Q: What does DFT (PBEsol) give for the (11-20) face of layered hexagonal ScN (slab thickness = 9.2 Å)?
A: The mean nearest-neighbour distance is 2.077 Å, the slab thickness between the outermost nuclei is 7.289 Å and the minimum interatomic distance is 2.034 Å.

Task: estimate the DFT (r2SCAN) result for the (001) surface of tetragonal LaC2 (I4/mmm) (9.8 Å film).
Answer: surface energy per unit area 0.92 J/m2

Experimentally, Fe0.5Co0.5 (Pm-3m) has a saturation moment per atom of 2.42 μB (magnetization).
Q: What does DFT (PBEsol) give for CoFe (Imma)?
A: The net spin moment is 2.17 Bohr magnetons per atom.

Q: What does DFT (PBEsol) give for YTaGa2As2 (yttrium tantalum gallium arsenide) (F222, no. 22)?
A: The V/N is 17.8 Å3/atom.

Q: What does DFT (PBEsol) give for ordered Sn0.375Ge0.625 (P-43m, no. 215)?
A: The aggregate compressional wave velocity VP is 4.240 km s⁻¹, the transverse sound velocity vt of the polycrystalline aggregate is 2.428 km s⁻¹ and the Debye temperature from elastic wave velocities is 266.5 K.

Q: What does revTPSS give for an isolated sheet of ordered GaSe0.75S0.25 (Cm, no. 8) (thickness 1 layer) (remark: doubtful)?
A: The VBM depth below vacuum is 5.92 eV.

When the (110) surface of GaAs (F-43m) is measured, the ionisation energy is 5.47 eV ((110) face).
Task: estimate the PBE+D4 result for the (110) surface of zinc-blende GaAs (F-43m) (16.3 Å film).
Answer: VBM depth below vacuum 4.88 eV

As measured, bulk Sn (α, Fd-3m) has a band gap of 0.0 eV (0 K).
Task: estimate the PBEsol+D3(BJ) result for the (110) surface of α-Sn (Fd-3m) (9.4 Å film, hydrogen-capped).
Answer: calculated smallest direct gap 0.350 eV

Q: What does DFT (PBEsol) give for N substituting for O in BaTi2As2O (P4/mmm) (1 in 4)?
A: The lattice parameter a is 4.020 Å, the c-axis length is 7.161 Å, the mean dopant–neighbour distance over the 4 closest atoms is 1.983 Å and the volume change per atom is -0.397 %.

Task: estimate the DFT (r2SCAN) result for a neutral Pb-on-S antisite (next to 3 Pb) in Pb6Zn2S3Se5 (Pm) (32-atom cell, from the pure elements).
Answer: E_form 3.25 eV

Experimentally, bulk Ti (P63/mmc) has a band gap of 0 eV (a metal, no gap).
Q: What does DFT (PBE) give for the (10-10) surface of Ti (P6/mmm) (9.0 Å film)?
A: The calculated band gap is 0.00 eV.

Task: estimate the HSE06@PBE result for an isolated sheet of Hf2ZrS6 (hafnium zirconium sulfide) (P-31m, no. 162) (4L).
Answer: calculated band gap 1.93 eV

Task: estimate the DFT (LDA) result for a Se dopant on a P site (site 5 of 5) in TaWMo3P5 (tantalum tungsten molybdenum phosphide) (P3m1, no. 156) (20% Se-doped).
Answer: lattice parameter a 3.235 Å, c-axis length 16.16 Å, mean dopant–neighbour distance over the 6 closest atoms 2.573 Å and volume change per atom 2.570 %

Q: What does PET-MAD-S 1.6 (machine-learned potential) give for the (11-20) face of Mg4AlSb (magnesium aluminum antimonide) (R-3m, no. 166) (slab thickness = 7.0 Å)?
A: The surface energy per unit area is 0.72 J/m2.

Q: What does rVV10 give for an isolated sheet of Ge4NF4Cl (Cm, no. 8) (2L)?
A: The me* is 3.88 m_e.

Task: estimate the DFT (PBEsol) result for Cs2AgInCl4F2 (I4/mmm, no. 139).
Answer: V/N 25.1 Å3/atom

Task: estimate the DFT (PBE) result for NaY2CuS4 (sodium yttrium copper sulfide) (Cmcm, no. 63) (remark: doubtful: it includes the strain energy of another functional's geometry).
Answer: heat of formation -1.66 eV atom⁻¹

Task: estimate the rVV10 result for Sn3ZnO4 (tin zinc oxide) (Pmm2, no. 25).
Answer: hole effective mass (harmonic mean over directions) 0.715 m_e

Q: What does mBJ give for a neutral Te vacancy in Mg3ZnS2Te2 (Cmm2) (32-atom cell)?
A: The calculated largest energy gap near the Fermi level is 2.152 eV and the calculated ε(lowest unoccupied) − ε(highest occupied) is 2.152 eV.

Q: What does DFT (PBE) give for a Bi dopant on a Si site (site 2 of 2) in SrNbRu2Si2 (strontium niobium ruthenium silicide) (P4mm, no. 99) (25% Bi-doped)?
A: The density of states within about 0.4 eV of the Fermi energy is 0.593 states/eV per atom.

Task: estimate the DFT (PBEsol) result for a Mo dopant on a vanadium site in Na3VO4 (sodium vanadium oxide) (I-42m, no. 121) (1 out of 4) (remark: doubtful).
Answer: maximum spin magnetic moment on a single atom 0.301 μ_B

Task: estimate the SCAN result for a neutral Se vacancy defect in ZrSeTe (P3m1, no. 156) (27-atom host supercell).
Answer: density of states within about 0.4 eV of the Fermi energy 0.327 states/eV per atom

Task: estimate the MACE-MPA-0+D3(BJ) (machine-learned potential) result for a sheet of ZrAsBr (P3m1) (3 layers).
Answer: energy of cleavage 0.56 J/m2

Q: What does PET-MAD-S 1.6+D3(BJ) (machine-learned potential) give for Y2Sc2InN5 (yttrium scandium indium nitride) (C2/m, no. 12)?
A: The compression modulus is 167 GPa.